- GeMg2S4Zn [P4mm]: DFT (PBEsol) density 3.748 g/cm³, mean distance to the nearest neighbour 2.551 Å, lattice constant a 3.663 Å, lattice constant c 10.40 Å, mean distance from the Ge site to its 6 nearest neighbours 2.605 Å
- Mg2PdZn [Fm-3m]: r2SCAN meta-GGA density of states within about 0.2 eV of the Fermi level 0.290 states/eV per atom, mean Fermi velocity 11.64 10⁵ m/s
- ordered K0.8Na0.2Cl [C2/m]: DFT (PBE) volume 30 Å³ per atom
- simple cubic Bi [Pm-3m]: DFT (PBE) bulk modulus 47 GPa [experimental value: Bi (R-3m): bulk modulus 34.2 GPa (at 4.2 K, from ultrasonic wave velocities, on a single crystal)]
- Ba2SrZr2Nb2O12 [R-3m]: SevenNet-0+D3(BJ) (machine-learned potential) energy of formation -3.1 eV per atom
- pyrite-type AlHO2: SevenNet-l3i5 (machine-learned potential) volume 7 Å³ per atom [experimental value: AlHO2 (Pnma): volume 7.37 Å³/atom (diffraction)]
- zinc metasilicate [Ibam]: r2SCAN meta-GGA mean electron mass 0.47 electron masses
- ordered Sn0.3Si0.7 [R3m], +1.5% biaxial strain in the (0001) plane, other dimensions held: GFN1-xTB (tight binding) energy relative to the unstrained cell 4.406 meV/atom, mean in-plane stress, positive in tension 1.885 GPa
- Cu4MgS5 [I-4]: PET-MAD-S 1.6 (machine-learned potential) volume 18 Å³ per atom
- ordered Mg0.5Zn0.5Al2O4 [F-43m], +2.4% biaxial strain in the (001) plane: DFT (PBE) density 3.881 g/cm³, mean distance to the nearest neighbour 1.926 Å, shortest distance from O to its first shell of neighbours 1.914 Å, longest distance from O to its first shell of neighbours 1.991 Å, strain normal to the (001) plane -2.603 %
- ordered CuAlS1.5Se0.5 [C2]: DFT (PBEsol) mean distance from the Al site to its 4 nearest neighbours 2.305 Å
- GeBiSbTe4 [R3m], +0.8% biaxial strain in the (0001) plane: DFT-LDA density of states within about 0.2 eV of the Fermi level 0.180 states/eV per atom
- NbSe2Te2W [P3m1]: r2SCAN meta-GGA density of states within about 0.2 eV of the Fermi level 0.529 states/eV per atom
- ordered ZnSn0.5Ge0.5O3 [C2/m], -2% uniaxial strain along [001]: DFT (PBE) (remark: doubtful) hole mass (harmonic mean over directions) 1.473 m_e
- CdGe2SiTe5 [P3m1], -1.6% biaxial strain in the (0001) plane: r²SCAN+rVV10 theoretical band gap 0.0 eV
- ordered Ba0.5Sr0.5RuO3 [Imm2], -2.4% biaxial strain in the (001) plane: DFT (PBE) volume 13 Å³ per atom
- monoclinic indium monoselenide, at 1.5 GPa: PET-OMat-S+D3(BJ) (machine-learned potential) (remark: doubtful; without LO-TO splitting) top optical phonon 214 cm⁻¹ [experimental value: InSe (gamma (layered), R3m) at ambient pressure: highest zone-centre phonon 227 cm⁻¹ (Raman)]
- Pb3Al [P-6m2], on the lattice of In3Al: DFT (PBE) mean distance to the nearest neighbour 3.132 Å, mean distance from the Pb site to its 12 nearest neighbours 3.307 Å
- ordered In0.5Al0.5P [P3m1], on the lattice of GaAlP2: GLLB-SC theoretical band gap 2.3 eV [experimental value: In0.5Al0.5P (alloy, F-43m): smallest direct gap 2.61 eV (film, 6e+17 carriers per cm³, p-type cladding layer in laser structure, photoreflectance)]
- O2PbSn [P4mm]: rev-vdW-DF2 theoretical smallest direct gap 1.889 eV
- B2FeNi3 [Fmm2]: r2SCAN meta-GGA (remark: not the ground state) net moment 0.5 μB per atom
- rock salt sodium iodide, +2.4% biaxial strain in the (110) plane, other dimensions held: HSE06@PBE theoretical band gap 4.5 eV [experimental value: unstrained NaI (Fm-3m): band gap 5.9 eV (at an uncertain temperature)]
- Al2Au2KSr [Cm]: DFT (PBE) mean distance from the Sr site to its 16 nearest neighbours 3.570 Å
- Ba2MnO6Sn [P4/mmm]: BLYP (remark: not the ground state; doubtful: it includes the strain energy of another functional's geometry) energy of formation -2.2 eV per atom